Computed values

We ran DFT (LDA) on Ni2GeSi in P2_1/m, no. 11 (remark: doubtful: it includes the strain energy of another functional's geometry) and found that its E_f is -0.47 eV atom⁻¹.

We ran DFT-PBEsol on Pb2SSe in R-3m, no. 166 (remark: doubtful: it includes the strain energy of another functional's geometry) and found that its E_f is -0.54 eV atom⁻¹.

We ran PET-OMat-S (machine-learned potential) on Ga4Sb3P in P-43m, no. 215 and found that its E_f is -0.17 eV atom⁻¹.

We ran AM05 on IrCoSi2 in P2_1, no. 4 (remark: doubtful: it includes the strain energy of another functional's geometry) and found that its E_f is -0.70 eV atom⁻¹.

When Cd6Te3SSe2 in Cm is calculated with DFT-r2SCAN, the E_f is -0.66 eV atom⁻¹.

When ZrSn3O8 in I-42m, no. 121 is calculated with MACE-MPA-0 (machine-learned potential), the E_f is -2.12 eV atom⁻¹.

We ran DFT-PBE on LiLa5Si4 in Amm2, no. 38 and found that its E_f is -0.52 eV atom⁻¹.

We ran DFT-PBE on CdZn4S3Te2 in R3m, no. 160 and found that its E_f is -0.58 eV atom⁻¹.

We ran r²SCAN+D4 on wurtzite aluminium nitride and found that its E_f is -1.69 eV atom⁻¹. Measurements on it find a formation enthalpy of -75.6 kcal/mol (hexagonal, 298 K).

When diarsenic triselenide (As2Se3) in P2_1/c, no. 14 is calculated with PET-OMat-S+D3(BJ) (machine-learned potential), the E_f is -0.09 eV atom⁻¹. As measured, it has a formation enthalpy of -86.11 kJ/mol (powder, 298.15 K, fluorine combustion calorimetry).

We ran PET-OMAD-S (machine-learned potential) on Sn5SiGe6 in P31m and found that its E_f is 0.04 eV atom⁻¹.

We ran DFT-PBEsol on Ru2PAs in Pmn2_1, no. 31 and found that its E_f is -0.44 eV atom⁻¹.